DFT results

Formula, Space group, Case, measured, Theory, Remark, Result
MoFeGe, P-62m, -, -, GGA-PBEsol, not the ground state, density 9.321 g/cm3; mean nearest-neighbor separation 2.435 angstrom; unit-cell edge length a 6.123 angstrom; unit-cell edge length c 3.695 angstrom; average distance from the Mo site to its 11 nearest neighbors 2.740 angstrom
BiAsSe4, Cm, -, -, GGA-PBE, -, density 5.903 g/cm3; mean nearest-neighbor separation 2.599 angstrom; unit-cell edge length a 11.55 angstrom; length of lattice vector b 3.822 angstrom; unit-cell edge length c 7.678 angstrom; cell angle beta (conventional cell) 95.25 deg
SiCO4, P4/nbm, -, -, GGA-PBE, -, density 4.138 g/cm3; mean nearest-neighbor separation 1.525 angstrom; unit-cell edge length a 4.640 angstrom; unit-cell edge length c 3.880 angstrom; average distance from the Si site to its 8 nearest neighbors 2.004 angstrom
zinc-blende Si0.5Sn0.5, -, -, -, GGA-PBEsol, -, density 4.521 g/cm3; mean nearest-neighbor separation 2.597 angstrom; unit-cell edge length a 5.997 angstrom; shortest interatomic distance involving Sn 2.597 angstrom
ordered Cu3Al0.5Ga0.5, Pmm2, -, -, GGA-PBEsol, -, density 8.258 g/cm3; mean nearest-neighbor separation 2.559 angstrom; unit-cell edge length a 4.175 angstrom; length of lattice vector b 5.143 angstrom; unit-cell edge length c 4.476 angstrom; average distance from the Ga site to its 12 nearest neighbors 2.573 angstrom
CsCl-type ruthenium aluminide, -, biaxially strained by +2% in the (001) plane, "unstrained RuAl (CsCl type (B2), Pm-3m): density = 7.87 g/cm³ (theoretical density)", GGA-PBEsol, -, density 7.898 g/cm3; mean nearest-neighbor separation 2.596 angstrom; minimum first-shell distance around Al 2.596 angstrom; longest Al bond length in the first coordination shell 2.596 angstrom; strain perpendicular to the (001) plane -1.865 %
Hf2TiCN2, Imm2, -, -, r²SCAN, -, density 10.99 g/cm3; mean nearest-neighbor separation 2.209 angstrom; unit-cell edge length a 3.161 angstrom; length of lattice vector b 4.489 angstrom; unit-cell edge length c 9.477 angstrom; average distance from the Ti site to its 6 nearest neighbors 2.227 angstrom
osbornite (titanium nitride), -, biaxially strained by -1.5% in the (110) plane, unstrained TiN (Fm-3m): density = 5.3 g/cm³, DFT-LDA, -, density 5.761 g/cm3; mean nearest-neighbor separation 2.057 angstrom; minimum first-shell distance around N 2.057 angstrom; longest N bond length in the first coordination shell 2.082 angstrom; strain perpendicular to the (110) plane 0.930 %
AlB3Sb4, P-6m2, -, -, PBE+D3(BJ), -, density 5.374 g/cm3; mean nearest-neighbor separation 2.343 angstrom; unit-cell edge length a 3.982 angstrom; unit-cell edge length c 12.29 angstrom; average distance from the Sb site to its 3 nearest neighbors 2.343 angstrom
B2 ScRu, Pm-3m, -, "density = 7.4 g/cm³ (B2), a = 3.203 Å (diffraction)", GGA-PBEsol, -, density 7.620 g/cm3; mean nearest-neighbor separation 2.744 angstrom; unit-cell edge length a 3.169 angstrom; average distance from the Ru site to its 8 nearest neighbors 2.744 angstrom
KBiNb2O6, I-42m, -, -, GGA-PBEsol, -, density 6.877 g/cm3; mean nearest-neighbor separation 2.139 angstrom; unit-cell edge length a 5.633 angstrom; unit-cell edge length c 8.066 angstrom; average distance from the Bi site to its 4 nearest neighbors 2.578 angstrom
Pb2SnTiO6, P4/mmm, -, -, GGA-PBEsol, -, density 8.773 g/cm3; mean nearest-neighbor separation 2.131 angstrom; unit-cell edge length a 4.010 angstrom; unit-cell edge length c 7.967 angstrom; average distance from the Sn site to its 6 nearest neighbors 2.026 angstrom
Al3NAs2, Imm2, -, -, r²SCAN, -, density 3.814 g/cm3; mean nearest-neighbor separation 2.097 angstrom; unit-cell edge length a 3.692 angstrom; length of lattice vector b 11.22 angstrom; unit-cell edge length c 5.146 angstrom; average Al-site bond length (first coordination sphere) 1.988 angstrom
NaAgB2S4, I422, -, -, GGA-PBEsol, -, density 3.729 g/cm3; mean nearest-neighbor separation 2.116 angstrom; unit-cell edge length a 6.873 angstrom; unit-cell edge length c 5.293 angstrom; average distance from the S site to its 2 nearest neighbors 1.940 angstrom
Na2PtO6, R-3, -, -, GGA-PBE, -, density 5.262 g/cm3; mean nearest-neighbor separation 1.726 angstrom; unit-cell edge length a 6.115 angstrom; average distance from the Pt site to its 6 nearest neighbors 2.035 angstrom
Rb2SnI6, Fm-3m, -2.4% biaxial strain in the (001) plane, -, GGA-PBE, -, density 4.258 g/cm3; mean nearest-neighbor separation 3.169 angstrom; minimum first-shell distance around I 2.894 angstrom; longest I bond length in the first coordination shell 2.922 angstrom; strain perpendicular to the (001) plane 2.676 %